Computed values

crystal & space group & method & remark & bulk modulus [GPa] & experiment \\
\hline
Cd3SSeTe & P3m1, trigonal & PBE & - & 43 & - \\
BiAsN2F2 & C2/c, monoclinic & PET-MAD-S 1.6+D3(BJ) (machine-learned potential) & - & 43 & - \\
Ru2IrNi & P3m1, trigonal & PET-OMat-S (machine-learned potential) & - & 273 & - \\
V2SiN2S2 & P-6m2, hexagonal & PBEsol & - & 203 & - \\
YAlN2 & P3m1 & SevenNet-l3i5+D3(BJ) (machine-learned potential) & - & 138 & - \\
AuZn3 & Pm-3m & r2SCAN & - & 116 & - \\
Fe & Fm-3m & PBE & - & 294 & Fe (Im-3m): bulk modulus 170 GPa (isothermal) \\
zinc-blende GaN & - & r2SCAN & - & 193 & GaN (hexagonal, P63mc): bulk modulus 193 GPa (isotropic Voigt average from measured single-crystal stiffnesses) \\
TaWMoP3 & Cm, monoclinic & PET-MAD-S 1.6 (machine-learned potential) & - & 202 & - \\
zinc-blende CoN & - & PET-OMat-S (machine-learned potential) & - & 240 & - \\
AuCu3-type LaBi3 & - & PBE+D3 & - & 54 & - \\
HfSi5C6 & P3m1, trigonal & SevenNet-l3i5+D3(BJ) (machine-learned potential) & - & 195 & - \\
Cs2KLiCl4 & P4mm & PET-OMat-S (machine-learned potential) & - & 11 & - \\
zinc-blende CuBr & - & PBEsol+D3(BJ) & doubtful & 67 & bulk modulus 36.6 GPa (powder, high-pressure neutron diffraction) \\
TiSiO4 & Cmmm, orthorhombic & r2SCAN & - & 269 & - \\
rock-salt TaC & - & PBE & - & 327 & bulk modulus 283 GPa (rock salt, single crystal, from measured single-crystal elastic constants) \\
osbornite (TiN) & - & LDA & - & 325 & bulk modulus 277 GPa \\
Pt & Fm-3m & r2SCAN & - & 266 & bulk modulus 278.3 GPa (298 K, isothermal) \\
HfV3O8 & Cmmm, orthorhombic & PET-OMat-S (machine-learned potential) & - & 221 & - \\
CaMnTe2 & C2/m, monoclinic & SevenNet-l3i5 (machine-learned potential) & - & 38 & - \\
PbGeSeS3 & P1, triclinic & PET-MAD-S 1.6 (machine-learned potential) & - & 17 & - \\
Cs6ZnSnS6 & Cm & PET-MAD-S 1.6 (machine-learned potential) & - & 17 & - \\
Nb & Im-3m, cubic & PBE & - & 173 & bulk modulus 170.3 GPa (bcc) \\
CaIn2Te4 & I-4, tetragonal & PBEsol & - & 17 & - \\